At the GGA-PBEsol level, ScTaO4 (space group C2/c, no. 15) shows a crystal density of 7.382 g/cc, an average distance from each atom to its closest neighbor of 1.944 Å, a lattice parameter a of 6.734 Å, a lattice parameter b of 10.54 Å, a lattice constant c of 4.921 Å and a cell angle beta (conventional cell) of 131.7 °.

At the AM05 level, CSi3 (space group P-4m2) shows a volume per atom of 14.7 Å³/atom.

In experiments on BAs (cubic, F-43m), the Young's modulus is 388 GPa (single crystal). In experiments on BAs (zinc blende, F-43m), the shear modulus is 128 GPa (single crystal, from measured elastic constants). At the DFT-LDA level, w-BAs shows a Voigt–Reuss–Hill shear modulus of 135.8 GPa, an E_VRH of 312.4 GPa, an elastic stiffness coefficient c11 of 348.9 GPa, an elastic stiffness coefficient c12 of 62.91 GPa and an elastic stiffness coefficient c13 of 30.48 GPa.

At the PET-OMat-S (machine-learned potential) level, VCrP8 (space group C2, no. 5) shows an E_form of -0.32 eV/atom.

At the PET-OMat-S (machine-learned potential) level, Hg4Zn4S7Se (space group P3m1, no. 156) (remark: without LO-TO splitting) shows an ω_max(Γ) of 314 cm⁻¹.

According to GGA-PBE, TaW2MoP4 (space group Pmm2, no. 25) (+2% [100] uniaxial strain) has a volume per atom of 15.1 Å³/atom.

At the GGA-PBEsol level, CaCdPb (space group P-62m, no. 189) shows a lattice parameter a of 7.669 Å, a lattice constant c of 4.734 Å, a crystal density of 7.431 g/cc, an average distance from each atom to its closest neighbor of 3.066 Å, a minimum first-shell distance around Ca of 3.286 Å and a first-shell Ca bond distance (max.) of 3.949 Å.

At the HSE06@PBE level, K2HfF6 (space group C2/c, no. 15) (+2% (001) biaxial strain) shows a calculated Eg (direct) of 9.450 eV.

At the PBE+D3(BJ) level, CsCl-type CsBr (space group Pm-3m, no. 221) (remark: doubtful) shows a directional harmonic mean hole mass ⟨1/mh*⟩⁻¹ of 1.149 m₀.

According to PBEsol+D3, ordered Cd0.5Hg0.5Te (space group P3m1, no. 156) (-2% [11-20] uniaxial strain) has an E(ε) − E(0) of 1.649 meV/atom and an applied uniaxial stress (σ > 0 for tension) of -0.822 GPa.

At the GGA-PBEsol level, CdHgZn2S4 (space group P3m1, no. 156) (remark: doubtful: it includes the strain energy of another functional's geometry) shows an E_form of -0.57 eV/atom.

At the rev-vdW-DF2 level, MnMoAs2Cl2 (space group Cm) (+2.4% biaxial strain in the (001) plane) shows a magnetization M of 0.29 μB per atom.